Calculated properties

- NbHfN2 (R-3m, #166): PBE volumetric mass density 11.06 g/cm3, average nearest-neighbor distance 2.229 Å, lattice parameter along the a axis 3.167 Å, c lattice constant 15.52 Å, average of the 6 shortest interatomic distances from the Hf site 2.219 Å
- monoclinic HfO2 (P21/c, #14): PBE average volume per atom 11.8 Å^3/atom [observed: volume = 11.53 Å³/atom (diffraction)]
- Ga5CoHf (P4/mmm, #123), (001) biaxial strain, ε∥ = +1%, ε⊥ = 0: MACE-MPA-0 (machine-learned potential) E_strained − E_unstrained 2.439 meV atom⁻¹, average in-plane normal stress (+ tensile, − compressive) 2.373 GPa
- ZnPdTi2 (P4/mmm, #123): vdW-DF DOS near EF (about ±0.2 eV) 1.184 states/eV per atom, Fermi-surface average of vF 2.520 10⁵ m/s
- cubic K2SiF6, +0.8% axial strain in the [001] direction: HSE06@PBE calculated direct band gap 9.429 eV [observed: unstrained K2SiF6 (Fm-3m): optical gap = 9.6 eV (powder, 7.3 K, exciton peak in synchrotron VUV luminescence excitation spectrum)]
- L10-ordered GaMn, (001) biaxial strain, ε∥ = +1.5%, ε⊥ = 0: PBE DOS near EF (about ±0.2 eV) 0.497 states/eV per atom, Fermi-surface average of vF 4.970 10⁵ m/s, spin polarization near the Fermi level -30.52 %, largest atomic spin magnetic moment 2.577 μ_B, E_strained − E_unstrained 5.664 meV atom⁻¹, average in-plane normal stress (+ tensile, − compressive) 4.400 GPa
- VYTe4 (P-6m2, #187), external pressure of 1.5 GPa: PBEsol net magnetization 0.17 μ_B/atom
- monoclinic NbAlO4: SCAN (remark: doubtful) electron effective mass m* 1.36 m_0